formula; symmetry; system; method; remark; result; measured
AgGaO2; P4/mmm; -; PBE+D3(BJ); -; computed band gap 0.0 eV; AgGaO2 (β, cristobalite type): band gap = 2.18 eV
Co₃NiSi₈; Cmmm; -1% strain applied along the [100] axis; DFT-PBE; -; computed band gap 0.0 eV; -
VO; I4/mmm; pressure: 4 GPa; rSCAN; -; net moment 0.0 μB per atom; -
ordered Al₀.₅In₀.₅; P4/mmm; -; DFT-PBE; -; "density of states within about 0.2 eV of the Fermi level 0.435 states/eV per atom; mean Fermi velocity 14.46 10⁵ m/s"; -
Ca₂ZrGeO₆; Amm2; -; DFT-PBEsol; -; computed smallest direct gap 3.229 eV; -
FeB; Cmcm; -; DFT-r2SCAN; -; "density of states within about 0.2 eV of the Fermi level 0.433 states/eV per atom; mean Fermi velocity 3.955 10⁵ m/s; spin polarisation near the Fermi level -47.07 %; largest spin moment on one atom 2.177 μB"; FeB (Pnma): ordered moment = 1.1 μB (for Fe, 4 K, magnetisation)
SrTaTe₃; P6₃/mmc; -; PET-OMat-S (machine-learned potential); -; volume 32 Å³ per atom; -
w-BN; -; +2% equibiaxial strain in (10-10); LAK; -; volume 6 Å³ per atom; unstrained BN (F-43m): volume = 5.91 Å³/atom (diffraction)
GaAlO3; Cm; +1.6% uniaxial strain along [001]; HSEsol; -; computed smallest direct gap 5.077 eV; GaAlO3 (alloy, R-3c): band gap = 6.45 eV (film, XPS energy-loss onset)
Sn2PtS5Se; P3m1; -1% uniaxial strain along [0001]; PBE+D3(BJ); -; mean electron mass 0.37 electron masses; -
CaFCl; P4/nmm; -1.5% biaxial strain in the (001) plane; DFT (LDA); doubtful; hole mass (harmonic mean over directions) 1.491 m_e; -
6H-PbI₂; -; -; DFT (LDA); -; volume 39 Å³ per atom; volume = 41.84 Å³/atom (diffraction)